Cd substituting for In in Y2Sc3InN6 (Pmmm) (1 in 4) was studied in HSE06 hybrid DFT (remark: doubtful: it includes the strain energy of another functional's geometry), where its substitutional energy equals 1.74 eV.

Within HSE06@PBE, the (001) facet of Ba₂HfO₄ (I4/mmm) (thickness t = 20.0 Å) (remark: doubtful: the cell, or its vacuum, may be too small for this result) is found to have a calculated minimum direct band gap of 4.223 eV.

NbFe₂In (Fm3̄m) was studied in PET-OMat-S (machine-learned potential), where its ΔH_f equals 0.04 eV atom⁻¹.

Within r2SCAN meta-GGA, Co2Pt3Ni4 (C2/m) is found to have a ΔH_f of -0.11 eV atom⁻¹.

Sb_Mg in MgZn₃SSe₃ (Cm) (1 in every 4 substituted) was studied in r2SCAN meta-GGA (remark: doubtful: the moment doesn't fit the electron count, so bands are partly filled on this k-mesh), where its total spin moment per cell equals 0.778 μB and its maximum site-projected spin moment equals 0.267 μB.

The (112̄0) facet of ordered Cs₀.₂Rb₀.₈I (R3̄m) (thickness t = 7.8 Å) was studied in HSE06 hybrid DFT, where its calculated minimum direct band gap equals 4.126 eV.

The (100) facet of WPt₃ (Pmmn) (thickness t = 4.5 Å) was studied in MS-PBEl (remark: doubtful: it includes the strain energy of another functional's geometry), where its γ_surf equals 2.01 J/m^2.

Within v2-sregTM, Sc₂Pt₂Ga₃Al (Cm) is found to have a calculated band-gap energy of 0.00 eV.

Within r²SCAN+SOC, neutral Ti_Nb in Hf₂NbTi₂C₅ (R3̄m) (vs. pure elements, 40 atoms/cell) (remark: doubtful: it includes the strain energy of another functional's geometry) is found to have a formation energy of -0.56 eV.

Within SevenNet-0 (machine-learned potential), HfZrTiTeSe₅ (Cm) (remark: doubtful: it includes the strain energy of another functional's geometry) is found to have an energy of mixing ΔE_mix (reference states: HfZrTiTe₆ and HfZrTiSe₆, both in space group Cm) of -3.295 meV atom⁻¹.

Within HISS, the (100) surface of Nb2Ti3C5 (C2/m) (8.9 Å film) (remark: doubtful) is found to have a workfunction of 4.04 eV.

Tl2Hg3Se4 (C2/c) was studied in DD-RSH-CAM, where its calculated max. energy gap near E_F equals 2.006 eV and its calculated electronic gap between occupied and empty levels equals 2.006 eV. In experiments on it, the optical gap is 1.57 eV (at an unstated temperature).

Neutral Ni_Ti in Ti₂Ni (I4/mcm) (simulation box of 24 atoms) was studied in HISS, where its near-Fermi-level density of states (DOS, window half-width ≈ 0.4 eV) equals 0.741 states/eV per atom.

Within PBEsol+DMFT, Mo2RuNiSi2 (R3m) is found to have a maximum dynamically screened moment of a d shell in the paramagnetic state of 0.474 μB and a largest instantaneous d-electron local moment of 1.846 μB.

A neutral Fe vacancy in MnRuFeAl (R3m) (32-atom cell, from the pure elements) was studied in r2SCAN meta-GGA (remark: doubtful: it includes the strain energy of another functional's geometry), where its formation energy equals 0.85 eV.

Within r2SCAN meta-GGA, Tl_Al in YGaAl₂ (P4/mmm) (1 in every 16 substituted) is found to have an a of 4.236 Å, a c-axis length of 4.326 Å, a doped-site bond distance d_avg, averaged over the 12 nearest neighbours of 3.113 Å and an atomic volume change ΔΩ/Ω_0 of 2.076 %.

Within MACE-MPA-0 (machine-learned potential), a neutral Sr interstitial in SrLaAs2O8 (I-4) (24-atom cell, from the pure elements) is found to have a formation energy of -4.40 eV.

Cd_Zn in kesterite-type Cu₂ZnGeTe₄ (1 in every 4 substituted) was studied in HSE06 hybrid DFT, where its substitutional energy equals 0.20 eV.

Within PET-OMAD-S (machine-learned potential), neutral Asᵢ in ordered AlP₀.₈₇₅As₀.₁₂₅ (Pm) (vs. pure elements, 32 atoms/cell) is found to have a formation energy of 3.45 eV.

Ge_Al in LaAlO₃ (lanthanum aluminate) (Imma) (doped with 12.5% germanium) was studied in vdW-DF3-opt1, where its calculated max. energy gap near E_F equals 3.685 eV and its calculated electronic gap between occupied and empty levels equals 0.000 eV. In the lab, undoped LaAlO3 (perovskite) shows a band gap of 5.6 eV (d-state bandgap).

MgYAu₂ (P4/mmm) was studied in PET-OMat-S (machine-learned potential), where its B_0 equals 72 GPa.

An isolated sheet of Y₂GeCl₂ (R3̄m) (2-layer-thick film) was studied in r²SCAN+D3(BJ), where its cleavage energy equals 0.22 J/m^2.

Pd₁₀Au₂In₃Bi (Pmmm) was studied in r2SCAN meta-GGA, where its mean bond length at the Bi site for 12-fold coordination equals 2.890 Å.

Within MACE-MPA-0 (machine-learned potential), MoMnFeAl (F4̄3m) is found to have a B_0 of 194 GPa.

A neutral Ni vacancy (site 3 of 4) in Mn2PtNi9 (Cmmm) (24-atom cell, from the pure elements) was studied in DFT (PBEsol), where its formation energy equals 1.87 eV.

The (001) facet of Ti₃SiC (Pnma) (thickness t = 11.8 Å) was studied in r²SCAN+D3(BJ)-ATM, where its near-Fermi-level density of states (DOS, window half-width ≈ 0.2 eV) equals 0.775 states/eV per atom.

Within r2SCAN meta-GGA, Ca₃MnCo₂Ru₃P₆ (F222) is found to have a near-Fermi-level density of states (DOS, window half-width ≈ 0.4 eV) of 0.397 states/eV per atom.

Within r2SCAN meta-GGA, Rb₃RhClF₅ (Cm) (remark: doubtful) is found to have an average electron effective mass of 4.91 m₀.

The (010) facet of LuSeO₃Cl (Pnma) (thickness t = 6.8 Å) was studied in HISS, where its calculated band-gap energy equals 6.99 eV.

Neutral Inᵢ in In₃Ga₃As₂Sb₄ (P3m1) (simulation box of 36 atoms) was studied in HSE06 hybrid DFT, where its calculated electronic gap between occupied and empty levels equals 0.000 eV.

The (110) surface of MgHfIr2 (P4/mmm) (9.1 Å film) was studied in r2SCAN meta-GGA, where its mean nearest-neighbour distance equals 2.692 Å, its slab thickness between the outermost nuclei equals 7.261 Å and its shortest interatomic distance equals 2.634 Å.

The (100) facet of CaRu₂As₂ (I4/mmm) (thickness t = 6.2 Å) was studied in r2SCAN meta-GGA, where its workfunction equals 4.16 eV.